Computed values

| compound | symmetry | system | theory | remark | highest-frequency Γ mode without LO–TO splitting [1/cm] | experimental value |
|---|---|---|---|---|---|---|
| zinc-blende CdO | - | biaxial ε_∥ = -0.75%, (001) plane | LAK | doubtful: the differences between the cells may be largely numerical noise or rounding; without LO-TO splitting | 351 | unstrained CdO (rocksalt, Fm-3m): highest zone-centre phonon = 262 cm⁻¹ (infrared measurements) |
| intermetallic In₂AuBi | F4̄3m | - | DFT (PBE) | without LO-TO splitting | 90 | - |
| Pt₃CoGeSi₃ | Pm | - | PET-OMat-S (machine-learned potential) | without LO-TO splitting | 397 | - |
| GaLuPAs | Pmm2 | - | DFT (PBEsol) | without LO-TO splitting | 313 | - |
| calcium copper phosphide CaCuP | P6₃/mmc | -1.5% [0001] uniaxial strain | DFT (PBEsol) | without LO-TO splitting | 311 | - |
| NiCuAl2 | P4/mmm | +1% biaxial strain in the (100) plane, other dimensions held | DFT (PBEsol) | without LO-TO splitting | 343 | - |
| wurtzite CdSe | P63mc | - | DFT-LDA | without LO-TO splitting | 192 | - |
| ordered Hf₀.₂₅Zr₀.₂₅Ti₀.₅Si | Pmmm | - | PET-OMAD-S (machine-learned potential) | without LO-TO splitting | 362 | - |
| sodium niobium chloride NaNbCl₆ | - | freestanding sheet, biaxially strained in plane by -3% | DFT (PBEsol) | without LO-TO splitting | 408 | - |
| Ga₃PAsSb | P3m1 | - | DFT (PBE) | without LO-TO splitting | 319 | - |
| ordered GeS₀.₂Te₀.₈ | I4/mmm | - | PET-MAD-S 1.6 (machine-learned potential) | without LO-TO splitting | 187 | - |
| CaBaOS | R3m | - | SevenNet-l3i5+D3(BJ) (machine-learned potential) | without LO-TO splitting | 339 | - |